[HISS] CBiO3 (space group R-3m), sheet, 2 layers: calculated smallest valence-to-conduction band gap at the same k-point = 3.472 eV
[PBEsol] BaAg2SiS2Te2(100) surface (space group C2, no. 5), d_slab = 14.2 Å (remark: doubtful: the cells may differ in a second way, such as a distortion that only some of them made, so their differences needn't come from the stated change): calculated smallest valence-to-conduction band gap at the same k-point = 1.061 eV
[HISS] Mg2Sn2GeO8 (space group C2/m), (100) surface, 10.0 Å film: calculated smallest valence-to-conduction band gap at the same k-point = 5.480 eV
[HISS+SOC] NaCa3Bi2H (sodium calcium bismuth hydride) (space group Immm, no. 71): calculated smallest valence-to-conduction band gap at the same k-point = 1.641 eV
[HSE06] calcium zirconium oxide (CaZrO3) (space group R3c, no. 161), (11-20) slab, d_slab = 11.3 Å: calculated smallest valence-to-conduction band gap at the same k-point = 5.269 eV
[PBEsol] Rb2PdH4 (space group P42/mnm), (100) surface, 11.6 Å film: calculated smallest valence-to-conduction band gap at the same k-point = 2.971 eV
[HSE06] Li2TiN2 (lithium titanium nitride) (space group P-3m1, no. 164): calculated smallest valence-to-conduction band gap at the same k-point = 2.634 eV
[r2SCAN] SnGeSi(010) surface (space group Imma, no. 74), 6.3 Å film with H-terminated surfaces: calculated smallest valence-to-conduction band gap at the same k-point = 0.570 eV
[HSE06+D3] Hf3S2Se3Te (space group Cm, no. 8): calculated smallest valence-to-conduction band gap at the same k-point = 0.948 eV
[r2SCAN] ULa2O6 (uranium lanthanum oxide) (space group P-3m1, no. 164): calculated smallest valence-to-conduction band gap at the same k-point = 2.388 eV
[TASK] scandium(III) selenide (Sc2Se3) (space group R-3m, no. 166): calculated smallest valence-to-conduction band gap at the same k-point = 2.688 eV; vs experimental value: Sc2Se3 (Fddd): band gap 2.13 eV
[PBEsol] Mg2Zn3S5 (space group Imm2), (100) surface, 7.7 Å film: calculated smallest valence-to-conduction band gap at the same k-point = 2.795 eV
[HSE06] AuAlS2 (space group C2/c), (001) surface, 8.8 Å film: calculated smallest valence-to-conduction band gap at the same k-point = 2.905 eV
[HSE06] Si3Ge2Sn (space group I-4m2, no. 119): calculated smallest valence-to-conduction band gap at the same k-point = 0.740 eV
[PBEsol] zinc(II) oxide (ZnO) (space group R3m, no. 160), (11-20) slab, d_slab = 6.4 Å: calculated smallest valence-to-conduction band gap at the same k-point = 1.429 eV; vs experimental value: bulk ZnO (P63mc): band gap 3.2 eV (300 K)
[LDA] ordered GaP0.5As0.5, (010)-oriented slab, ~14 Å slab cut parallel to {11-20} of the hexagonal parent structure, with Sb occupying the outermost As sites: calculated smallest valence-to-conduction band gap at the same k-point = 0.707 eV
[HSE06+D3(BJ)] W2Se3Te (space group Pm), sheet, 1 layer (remark: doubtful): calculated smallest valence-to-conduction band gap at the same k-point = 0.590 eV
[HSE06] ordered CdSn0.5Si0.5As2(100) surface (space group I-4, no. 82), d_slab = 12.0 Å: calculated smallest valence-to-conduction band gap at the same k-point = 1.273 eV
[r2SCAN+D3(BJ)] BeHg3S4 (beryllium mercury sulfide) (space group I-42m, no. 121), (100) slab, d_slab = 11.2 Å: calculated smallest valence-to-conduction band gap at the same k-point = 1.044 eV
[HSE12] Al2BAs3(010) surface (space group Imm2, no. 44), d_slab = 11.4 Å: calculated smallest valence-to-conduction band gap at the same k-point = 1.793 eV
[MS1] BeHgZnTe3 (beryllium mercury zinc telluride) (space group Imm2, no. 44), (010) slab, d_slab = 6.4 Å: calculated smallest valence-to-conduction band gap at the same k-point = 1.207 eV
[HISS] potassium manganate(VII) (KMnO4) (space group Pnma, no. 62): calculated smallest valence-to-conduction band gap at the same k-point = 4.108 eV
[GW (G₀W₀@PBEsol)] ordered Ba0.5Ca0.5Te2(100) surface (space group P4/nbm, no. 125), d_slab = 6.9 Å: calculated smallest valence-to-conduction band gap at the same k-point = 2.891 eV
[HSE06] ordered CdSe0.4Te0.6 (space group Imm2, no. 44): calculated smallest valence-to-conduction band gap at the same k-point = 1.305 eV
[MS1] silicon monotelluride (SiTe) (space group C2, no. 5), 2D sheet, 2L: calculated smallest valence-to-conduction band gap at the same k-point = 1.000 eV
[HISS] CaMgS2, (001) film, about 8 Å thick (on the ordered crystal's own axes): calculated smallest valence-to-conduction band gap at the same k-point = 4.689 eV
[HSE06] YMoN3 (yttrium molybdenum nitride) (space group P21/m, no. 11), (110) slab, d_slab = 8.9 Å: calculated smallest valence-to-conduction band gap at the same k-point = 2.463 eV
[optB88-vdW] PbSnPo2(10-10) surface (space group R-3m, no. 166), d_slab = 8.0 Å: calculated smallest valence-to-conduction band gap at the same k-point = 0.557 eV
[HSE06] ZnSnPSb(010) surface (space group Cc, no. 9), d_slab = 8.4 Å: calculated smallest valence-to-conduction band gap at the same k-point = 1.381 eV
[HSE12] ordered GaTe0.5Se0.5 (space group C2/m, no. 12), 2D sheet, 3L: calculated smallest valence-to-conduction band gap at the same k-point = 1.821 eV, hole effective mass (harmonic mean over directions) = 3.379 m_e; vs experimental value: GaTe0.5Se0.5 (alloy, monoclinic, C2/m): band gap 1.8 eV (nanostructure, photoluminescence)
[HSE06] Pb4GeTe5 (space group R-3m, no. 166): calculated smallest valence-to-conduction band gap at the same k-point = 1.027 eV
[HSE03] ZrMoSe4 (space group Cm), sheet, 1 layer: calculated smallest valence-to-conduction band gap at the same k-point = 0.702 eV